formula, space group, case, functional, remark, result, expt.
MgPt15Si8, I-4m2, -, DFT (r2SCAN), -, cell volume per atom 15.6 Å³/atom, -
Ti3Ir3Al2, R3m, (01-18) facet, DFT (r2SCAN), -, surface energy 2.25 J/m2, -
BaCu2S2, P-3m1, -, DFT (r2SCAN), -, cell volume per atom 20.1 Å³/atom, BaCu2S2 (Pnma): volume 19.67 Å³/atom (diffraction)
La5Pt2O12, C2/m, -, r²SCAN+rVV10, -, elongation of the Wulff shape 1.08; Wulff shape flatness 1.332; largest {hkl} Wulff area fraction 36 %; area-weighted mean surface energy from the Wulff construction 1.22 J/m2; E_f of a 5 nm nanoparticle -2.608 eV/atom; sphericity of the Wulff shape 0.92, -
TlVO3, Pbcm, -, DFT (r2SCAN), -, enthalpy of formation -2.10 eV/atom, -
Ba17HgCr12S36, P1, (1 -1 1) facet, DFT (r2SCAN), may be polar, surface energy 0.63 J/m2, -
AgVTeO6, P-31c, -, r²SCAN+U, -, enthalpy of formation -1.40 eV/atom, -
Pt2NiGe, Fmmm, -, DFT (r2SCAN), -, bulk modulus 214 GPa, -
Ruddlesden–Popper Ba3Sn2O7, -, -, "the study of doping limits (r²SCAN+rVV10, against HSE06's band edges)", -, n-type doping limit below the conduction band minimum -0.72 eV; p-type dopability limit above the valence band edge 0.81 eV, -
Y4SnN3, P63/mmc, (0001) facet, r²SCAN+rVV10, -, surface energy 2.04 J/m2, -
ZnAlBiTe, R3m, (10-14) facet, r²SCAN+rVV10, -, surface energy 0.64 J/m2, -
Ag8Se, I4/mmm, -, hybrid DFT (HSE06), -, net magnetic moment μ 0.00 μ_B/atom, -
DyCu4Al8, I4/mmm, -, DFT (r2SCAN), -, bulk modulus 115 GPa, -
Cu3ZnMn2Ge2Se8, P-4, -, DFT (r2SCAN), -, enthalpy of formation -0.47 eV/atom, -
Cu8Ga7OsO16, P1, -, r²SCANh, the magnetic order is undecided, net magnetic moment μ 0.03 μ_B/atom, -
distorted infinite-layer CaFeO2, -, -, "HSE06, on the structure from r²SCAN", -, electronic part of the relative permittivity (εel) 4.72, -
Cu4Ge, I4/m, H interstitial defect (H_i), DFT (r2SCAN), -, binding energy Eb of one inserted H atom -0.62 eV; relaxation volume Ω_rel of an interstitial hydrogen atom 4.1 Å3; ΔM_tot of the cell on adding one H atom 0.00 μ_B, -
double perovskite Ba2ScNbO6, -, -, DFT (r2SCAN), -, bulk modulus 160 GPa, -
Ta13W3, Amm2, -, DFT (r2SCAN), -, bulk modulus 218 GPa, -
Y6Bi17TcO36, P1, -, HSEsol, the magnetic order is undecided, highest magnetic moment on any atom 2.17 μ_B; saturation magnetisation μ_0M_s 0.05 T, -
Ti12Ge6Si6B, Pm, spin polarisation off, DFT (r2SCAN), -, cell volume per atom 15.0 Å³/atom, -
Pt4Cu3Sb, I4/mmm, -, DFT (r2SCAN), -, enthalpy of formation -0.23 eV/atom, -
NaMnCl4, C2/c, (10-1) surface, r²SCAN+rVV10, -, E_vac − E_VBM 7.80 eV, -
spinel zinc thioaluminate, -, -, r²SCAN+rVV10, -, cell volume per atom 17.8 Å³/atom, volume 17.88 Å³/atom (diffraction)
ordered CdSn0.5Si0.5P2, I-4, substitutional Ga on the Sn site (Ga_Sn), a hydrogen-like model (on r²SCAN's band mass), a hydrogen-like estimate, acceptor CTL w.r.t. VBM 0.03 eV; deepest defect level measured from the nearest band edge 0.03 eV, -
NaLi2AsO4, Pmn21, -, DFT (r2SCAN), -, enthalpy of formation -2.02 eV/atom, -
Dy2TeS2, Pnma, -, DFT (r2SCAN), 4f levels left out, calculated E_gap 0.41 eV, -
Ag24Mg7VF48, P-1, -, DFT (r2SCAN), -, mass per unit volume 5.83 g/cm3, -
Cu2HgSiSeS3, Cm, (001) surface, DFT (r2SCAN), -, surface energy 0.34 J/m2, -
VCo4Be3, P4/mmm, -, DFT (r2SCAN), -, enthalpy of formation -0.26 eV/atom, -
TiNi2Cu, Pmmn, "(1 2 1) facet, spin polarisation off", r²SCAN+rVV10, -, workfunction 4.58 eV, -
InAlO3, C2/m, -, DFT (r2SCAN), -, net magnetic moment μ 0.00 μ_B/atom, -